First-principles data

ordered Zr0.2Ti0.8N (Immm), (001)-plane biaxial strain: +1%
functional: PET-OMAD-S (machine-learned potential)
average volume per atom: 10.0 Å³/atom

Zr4SSe6Te (P3m1)
functional: rev-vdW-DF2
electronic density of states near the Fermi level (within about 0.4 eV): 0.160 states/eV per atom

molybdenum phosphide MoP (P63/mmc)
functional: PBEsol
average volume per atom: 14.2 Å³/atom
experiment: MoP (P-6m2): volume = 14.35 Å³/atom (diffraction)

defect chalcopyrite Ga2ZnSe4, (001)-plane biaxial strain: -1%
functional: PBE
electron effective mass m*: 0.14 m0

strontium rhodium oxide Sr2RhO4 (I4/mmm), at p = 6 GPa
functional: PBE
cell parameter a: 3.872 Å
c lattice constant: 12.55 Å
crystal density: 6.038 g/cm3
mean nearest-neighbour (NN) spacing: 2.099 Å
d_min(Rh–first shell): 1.936 Å
distance from rhodium to the furthest atom in its first coordination sphere: 2.049 Å
experiment: Sr2RhO4 (K2MgF4 type, I4/mmm) at ambient pressure: a = 3.85, c = 12.9 Å

NbWAl6 intermetallic (Cmmm)
functional: r2SCAN
heat of formation: -0.31 eV atom⁻¹

lanthanum yttrium oxide La3YO6 (Cm)
functional: PBE
remark: doubtful: it includes the strain energy of another functional's geometry
heat of formation: -3.50 eV atom⁻¹

AlGaNP (Pmm2)
functional: SevenNet-l3i5 (machine-learned potential)
average volume per atom: 15.2 Å³/atom

Zn4TeSe3 (P-43m)
functional: HSE06
theoretical band gap: 2.17 eV

CSi7 (Cm)
functional: PBEsol
heat of formation: 0.20 eV atom⁻¹

yavapaiite-type SnBaP2O8, +2.4% strain applied along the [001] axis
functional: SevenNet-0+D3(BJ) (machine-learned potential)
average volume per atom: 14.5 Å³/atom
experiment: unstrained SnBaP2O8 (C2/m): volume = 14.13 Å³/atom (293 K, diffraction)

lead zirconium oxide PbZrO3 (Amm2), (100)-plane biaxial strain: -1.5%
functional: PET-MAD-S 1.6 (machine-learned potential)
remark: without LO-TO splitting
highest-frequency Γ mode without LO–TO splitting: 592 1/cm

sodium chromium selenide NaCrSe2 (C2/m), at p = 2 GPa
functional: mBJ
remark: not the ground state; doubtful
electron effective mass m*: 0.99 m0

wurtzite Si0.5Ge0.5 (P63mc), -2% strain applied along the [1-100] axis
functional: Tersoff (force field)
remark: without LO-TO splitting
highest-frequency Γ mode without LO–TO splitting: 460 1/cm
experiment: Si0.5Ge0.5 (diamond-type random alloy, Fd-3m): highest zone-centre phonon = 490 cm⁻¹ (film, 300 K, Raman scattering)

Al3InN4 (Amm2), Imm2 order
functional: HSE06
remark: doubtful: it includes the strain energy of another functional's geometry
energy relative to the P-43m ordering: 23.53 meV atom⁻¹

zirconium titanium niobium nitride Zr2TiNbN4 (Pmmm)
functional: AM05
remark: without LO-TO splitting
highest-frequency Γ mode without LO–TO splitting: 588 1/cm

Hf2Si3C5 (R3m)
functional: PBEsol
average volume per atom: 12.9 Å³/atom

ZrSnS3Se (P3m1)
functional: r2SCAN+D3(BJ)
theoretical band gap: 1.01 eV

CsNaCd8Bi6 intermetallic (Pmmm), under biaxial strain of +1.5% in the (001) plane, other dimensions fixed
functional: PBE
electronic density of states near the Fermi level (within about 0.4 eV): 0.286 states/eV per atom
average of the two in-plane principal stresses (tension taken as positive): 0.674 GPa

ordered Cd0.5Zn0.5O (P-4m2), under biaxial strain of +2.4% in the (001) plane, other dimensions fixed
functional: HSE06
theoretical band gap: 1.43 eV

ordered Sn0.125Si0.875C (R3m), -1.5% strain along [0001], no Poisson relaxation
functional: PBE
remark: doubtful: the gap is so narrow that the bands may be inverted
electron effective mass m*: 0.31 m0

MoWS2Se2 (P-6m2)
functional: PBE+D3(BJ)
remark: doubtful
low-frequency dielectric constant: 13.5

Au4O3S3 (C2)
functional: PET-OMAD-S (machine-learned potential)
average volume per atom: 16.7 Å³/atom

VTi2CN2 (P-3m1)
functional: optB88-vdW
remark: doubtful
electronic density of states near the Fermi level (within about 0.2 eV): 0.480 states/eV per atom

CsCl-type MgSc
functional: PBEsol
crystal density: 2.541 g/cm3
mean nearest-neighbour (NN) spacing: 3.086 Å
cell parameter a: 3.564 Å
mean distance between the magnesium site and the 8 closest atoms: 3.086 Å
experiment: a = 3.597 Å (experiment quoted from Pearson's Handbook)

10H-ZnS (P63mc), -0.5% strain applied along the [11-20] axis
functional: r2SCAN
average volume per atom: 19.5 Å³/atom
experiment: unstrained ZnS (10-layer polytype, P63mc): volume = 19.76 Å³/atom (diffraction)

yttrium scandium indium nitride YScInN3 (Imm2), +3.6% shear deformation between [001] and [100]
functional: PBEsol
remark: doubtful
hole conductivity effective mass (directional harmonic mean): 0.612 m0

ordered Ga0.6Al0.4As (R3m)
functional: PBEsol
hole conductivity effective mass (directional harmonic mean): 0.128 m0

matlockite-type BiOCl, +4.5% strain applied along the [110] axis
functional: PBE+D3(BJ)
minimum optical phonon frequency ω_min at the Γ point (imaginary modes negative): 52.30 1/cm

ordered W0.5Mo0.5O3 (P4/nmm), (110)-plane biaxial strain: -0.5%
functional: PET-MAD-S 1.6 (machine-learned potential)
minimum optical phonon frequency ω_min at the Γ point (imaginary modes negative): -188.4 1/cm

InGaSe2 (R3m)
functional: PET-MAD-S 1.6+D3(BJ) (machine-learned potential)
elastic stiffness constant C44: 10.28 GPa

ordered AlAs0.25P0.75 (P-43m), (111)-plane biaxial strain: -0.75%
functional: PBE
minimum optical phonon frequency ω_min at the Γ point (imaginary modes negative): 118.8 1/cm